Calculated properties

With GGA-PBE, we obtain for GaAl₃S₆ (R3) ((0001) plane strained biaxially by +1.6%) an εs of 20.0.
With GGA-PBEsol, we obtain for Mg₃ZnO₄ (Pmm2) ((010) plane strained biaxially by -1.5%) an εs of 9.9.
Calculations on MgGeO₃ (magnesium metagermanate) (R32) (at 4 GPa) with GGA-PBE yield an εs of 11.5. In the lab, MgGeO3 (Pbca) at ambient pressure shows a static permittivity of 6.8 (polycrystal, microwave dielectric measurement).
With r²SCAN, we obtain for Mg₂SnSiN₄ (I4̄) (uniaxially strained by +1.6% along [001]) an εs of 8.9.
With GGA-PBEsol, we obtain for SrSO₃ (strontium sulphite) (P2₁/m) an εs of 9.3.
With PBE+D3(BJ), we obtain for 2H-tungsten(IV) selenide (P6₃/mmc) ((0001) plane strained biaxially by +2%) an εs of 13.5. When unstrained WSe2 (P63/mmc) is measured, the static permittivity is 16 (in the basal plane).
Calculations on HfO2 (Pca21) (+1.6% uniaxial strain along [010], other dimensions held) with GGA-PBEsol yield an εs of 22.6. As measured, HfO2 (orthorhombic ferroelectric, Pca21) has a static permittivity of 30 (approximate value, polycrystalline film).
With GGA-PBE, we obtain for B1 potassium fluoride ((111) plane strained biaxially by +1.2%) an εs of 6.7. Measurements on unstrained KF (Fm-3m) find a static permittivity of 5.46 (tabulated).